Calculated properties

[HSE06 hybrid DFT] Ag₂LaPtGa in I4mm, no. 107, lattice fixed to that of Mg₂LaPtGa: calculated bandgap = 0.00 eV
[r2SCAN meta-GGA] V₆CO₂ in P-31m, no. 162: calculated density = 6.083 g cm⁻³, average nearest-neighbour interatomic distance = 1.977 angstrom, unit cell dimension a = 4.888 angstrom, lattice constant c = 4.613 angstrom, mean V-site bond distance (CN = 3) = 2.000 angstrom
[DFT (PBEsol)] CdIn₂S₄ in I-42m, no. 121, sheared by +4.5% between the [001] and [100] axes (remark: doubtful): relative permittivity εr (electronic contribution, averaged over directions) = 6.369, direction-averaged n(0) = 2.524; vs experiment: unstrained CdIn2S4 (Fd-3m): electronic permittivity 6.5, refractive index 2.55
[r²SCAN+SOC] Ta₂Nb₂CN in P3m1, no. 156, (0001) biaxial strain, ε = +2%: cell volume per atom = 14.1 Å³ per atom
[PET-MAD-S 1.6+D3(BJ) (machine-learned potential)] Sb₂STeSe in P2/m, no. 10: Hill shear modulus = 18.93 GPa, E_Hill = 47.48 GPa, max. Γ phonon freq. (computed cell) = 211.4 cm^-1, ΔH_mix relative to Sb₂STe₂ (R-3m) and Sb₂SSe₂ (R-3m) = 3.379 meV atom⁻¹, Poisson's ratio νH in the Hill approximation = 0.254
[r2SCAN meta-GGA] Nb4SiGe3Se4 in I-42m: calculated bandgap = 0.00 eV
[PET-MAD-S 1.6 (machine-learned potential)] FrBiF₆ in R-3, no. 148 (remark: without LO-TO splitting): top zone-centre optical mode = 535 cm^-1
[DFT (PBEsol)] SrLaAgCu in F-43m, no. 216: cell volume per atom = 25.5 Å³ per atom
[PET-OMAD-S (machine-learned potential)] TiNb₂Mo₃ in P4/mmm, no. 123: cell volume per atom = 16.0 Å³ per atom
[r2SCAN meta-GGA] rock-salt CsF: cell volume per atom = 27.2 Å³ per atom; vs experiment: volume 27.11 Å³/atom (diffraction)
[r2SCAN meta-GGA] TiGa₂Al in I4/mmm, no. 139: ρ(300 K) = 11.9 μΩ·cm
[MS0] Ag₂CaSnS₄ in I-42m, no. 121: cell volume per atom = 25.9 Å³ per atom
[r2SCAN meta-GGA] V₂Al in Cmcm, no. 63: DOS within ~0.2 eV of EF = 0.826 states/eV per atom, free-carrier plasma energy averaged over all directions = 2.937 eV, ρ0λ averaged over transport directions = 13.73 10⁻¹⁶ Ω m²
[DFT (PBEsol)] Pd₂AuSn in Fm-3m, no. 225: frequency of the lowest Γ-point optical mode (negative values denote imaginary frequencies) = 118.8 cm^-1
[HSE06 hybrid DFT] Pb3SnSTe3 in R3m: formation energy from the elements = -0.43 eV/atom
[SG4] V₂CAl in R-3m, no. 166: formation energy from the elements = -0.49 eV/atom; vs experiment: V2CAl (P63/mmc): formation enthalpy -188.3 kJ/mol (298 K, from measured equilibrium temperature)
[PET-OMAD-S (machine-learned potential)] LaAlGe in I41md: incompressibility = 73 GPa
[TASK] Ga₃NSb₂ in Pmm2, no. 25: DOS within ~0.4 eV of EF = 0.112 states/eV per atom
[DFT-LDA] CoAl₂ in P4/mmm, no. 123: incompressibility = 139 GPa
[HSEsol+SOC] orthorhombic Ba₂In₂O₅: calculated Eg^dir = 2.173 eV; vs experiment: optical gap 2.94 eV (at an unstated temperature, by diffuse reflectance spectroscopy, on a polycrystal)
[HSEsol] Pb₄SnTe₅ in R-3m, no. 166, (0001) biaxial strain, ε = -3%: calculated Eg^dir = 0.708 eV; vs experiment: Pb0.8Sn0.2Te (alloy, Fm-3m): band gap 0.21 eV (300 K, p-type, near-surface region, from extrapolation of capacitance curve, electrolyte capacitance-voltage)
[HISS] AuCuSc₂Te₄ in I-42m, no. 121: calculated bandgap = 2.04 eV
[rev-vdW-DF2] Sn₂Sc₂Se₅ in P-3m1, no. 164: formation energy from the elements = -1.10 eV/atom
[HSE06 hybrid DFT] V₂Pd₂C in R-3m, no. 166: calculated bandgap = 0.00 eV
[HISS] chalcopyrite ZnSiAs₂: calculated Eg^dir = 2.027 eV; vs experiment: smallest direct gap 2.13 eV (chalcopyrite, 300 K, A transition, pseudodirect material)
[MACE-MPA-0 (machine-learned potential)] LaCuIn in P63/mmc (remark: without LO-TO splitting): top zone-centre optical mode = 151 cm^-1
[HSE06 hybrid DFT] Ag4Al3 in Immm, +1% biaxial strain in the (001) plane: cell volume per atom = 16.8 Å³ per atom
[r2SCAN meta-GGA] In3Ga2As4P in R3m: cell volume per atom = 25.6 Å³ per atom
[DFT (PBEsol)] MgLa₂YN in P4/mmm, no. 123: frequency of the lowest Γ-point optical mode (negative values denote imaginary frequencies) = 77.42 cm^-1
[SevenNet-0 (machine-learned potential)] Ba2CuAl7 in P-4m2: formation energy from the elements = -0.25 eV/atom
[DFT (PBEsol)] HfMn2O6 in P-31m (remark: not the ground state): frequency of the lowest Γ-point optical mode (negative values denote imaginary frequencies) = 170.1 cm^-1
[LDA+SOC] ordered In₀.₂₅Ga₀.₇₅P in Pm, no. 6, under 1.5 GPa: calculated Eg^dir = 0.926 eV